Simulation summary

| crystal | space group | case | theory | remark | result | experimental value |
|---|---|---|---|---|---|---|
| SnPt4Zr4GeSi2 | Pm, monoclinic | [001] axis strained by +2.4%, remaining dimensions unchanged | GW (G₀W₀@r2SCAN) | - | calculated smallest direct gap 1.484 eV | - |
| NiCoCr6V2Nb2 | P2/m, monoclinic | - | MACE-MPA-0 (machine-learned potential) | without LO-TO splitting | highest zone-center phonon 272 cm-1 | - |
| Sn3NiRu2 | Cmmm, orthorhombic | - | HSE06 hybrid DFT | - | lowest optical phonon at the zone centre (negative if imaginary) -30.16 cm⁻¹ | - |
| AlAu6La2 | P-3m1, trigonal | - | r2SCAN meta-GGA | doubtful | density of states within about 0.2 eV of the Fermi level 0.394 states/eV per atom | - |
| chalcopyrite MgSiP2 | - | - | r2SCAN meta-GGA | - | formation energy -0.5 eV/atom | - |
| alpha-Ti3C2Si | - | at a pressure of 6 GPa | HSE06 hybrid DFT | - | volume 11 Å³/atom | Ti3C2Si (P63/mmc) at ambient pressure: volume 11.96 Å³/atom (diffraction) |
| TiTaSi | P4/nmm, tetragonal | - | HISS | - | lowest optical phonon at the zone centre (negative if imaginary) 140.1 cm⁻¹ | - |
| TiTa4Fe5 | P4/mmm | - | PET-OMat-S (machine-learned potential) | - | bulk modulus 198 GPa | - |
| CrCa2O3I | P4/nmm, tetragonal | - | MGGAC | - | calculated band gap 2.3 eV | - |
| ReNb3S8 | P-6m2, hexagonal | - | rev-vdW-DF2 | - | density of states within about 0.4 eV of the Fermi level 0.673 states/eV per atom | - |
| Sr6SnSiNF | F-43m | - | r2SCAN meta-GGA | - | bulk modulus 42 GPa | - |
| PbRhHf | Pnma, orthorhombic | under uniaxial strain of -0.75% in the [100] direction | DFT (PBEsol) | - | density of states within about 0.4 eV of the Fermi level 0.557 states/eV per atom; energy relative to the unstrained cell 0.340 meV/atom; uniaxial stress, positive in tension -0.457 GPa | - |
| Mg2Sc2O5 | P63/mmc | -4.5% uniaxial strain along [1-100] | HSE06 hybrid DFT | - | lattice constant a 3.267 Å; lattice constant c 22.67 Å; density 3.343 g/cm³; mean distance to the nearest neighbour 1.980 Å; shortest distance from Sc to its first shell of neighbours 1.922 Å; longest distance from Sc to its first shell of neighbours 2.205 Å | - |
| Cu4Rh3Ta3 | P3m1, trigonal | - | r2SCAN meta-GGA | - | density of states within about 0.2 eV of the Fermi level 1.013 states/eV per atom | - |
| HgCd2S2Te | Cm, monoclinic | - | HSE06 hybrid DFT | - | shortest distance from Hg to its first shell of neighbours 2.582 Å; longest distance from Hg to its first shell of neighbours 2.804 Å | - |
| NbMoSiC3 | P3m1 | - | PET-OMat-S (machine-learned potential) | - | elastic constant C44 51.49 GPa; Poisson's ratio (Hill average) 0.358; longitudinal speed of sound in a polycrystal 7.073 km/s; transverse speed of sound in a polycrystal 3.322 km/s; elastic Debye temperature 477.3 K | - |
| Ir7Ge3Si | P-6m2 | - | DFT (PBEsol) | doubtful: it relaxed to a cell whose proportions differ from the given one's by over 8% | formation energy -0.1 eV/atom | - |
| C5H4N2O3Te2 | P-1, triclinic | - | r2SCAN+D3(BJ) | doubtful | electron effective mass 2.17 m_e | - |
| Ti3Se4 | P63/m, hexagonal | - | r2SCAN meta-GGA | doubtful: it includes the strain energy of another functional's geometry | formation energy -1.4 eV/atom | - |
| ZnAu2Ti | P4/mmm, tetragonal | - | WC | - | calculated band gap 0.0 eV | - |
| Ca6CTeCl6 | P4/mmm, tetragonal | - | r2SCAN+rVV10 | - | volume 26 Å³/atom | - |
| alpha-SrSiO3 | C2/c | +2.4% uniaxial strain along [010] | r2SCAN meta-GGA | doubtful | hole mass (harmonic mean over directions) 4.795 m_e | - |
| Fe7SrO12 | Im-3, cubic | - | DFT (PBEsol) | - | density of states within about 0.4 eV of the Fermi level 0.849 states/eV per atom; spin polarisation near the Fermi level -76.06 %; largest spin moment on one atom 2.652 μB | - |
| vacancy-ordered double perovskite PtCs2I6 | - | under biaxial strain of -0.75% in the (111) plane | DFT-LDA | - | calculated smallest direct gap 0.424 eV | unstrained PtCs2I6 (Fm-3m): optical gap 1.3 eV (powder, UV-vis-NIR with integrating sphere) |
| AlGa4InP6 | Pmm2, orthorhombic | [001] axis strained by +3%, remaining dimensions unchanged | GFN1-xTB (tight binding) | - | energy relative to the unstrained cell 6.548 meV/atom; uniaxial stress, positive in tension 3.038 GPa | - |
| NiRhVTa5 | P1, triclinic | P1 atomic arrangement with 58% mixed pairs | DFT-LDA | doubtful: it includes the strain energy of another functional's geometry | energy relative to the Pmm2 order 4.801 meV/atom | - |
| LaSc3As4 | Cmmm | - | PET-OMat-S (machine-learned potential) | - | lowest optical phonon at the zone centre (negative if imaginary) 84.71 cm⁻¹ | - |
| AlGa4BAs6 | P3m1, trigonal | under biaxial strain of -2% in the (11-20) plane | DFT (PBEsol) | - | energy relative to the unstrained cell 8.797 meV/atom; mean in-plane stress, positive in tension -3.327 GPa | - |
| Ni7CoSi2 | I4/mmm, tetragonal | - | DFT-LDA | not the ground state | magnetic moment 0.3 μB/atom | - |
| Zn2Pb3S2Te3 | Imm2, orthorhombic | - | r2SCAN meta-GGA | - | hole mass (harmonic mean over directions) 0.496 m_e | - |
| Ti2WO6 | C2, monoclinic | - | HSE06 hybrid DFT | - | calculated band gap 0.0 eV | - |
| C6H8B2Te4 | P-1, triclinic | - | DSH | - | calculated smallest direct gap 3.276 eV | - |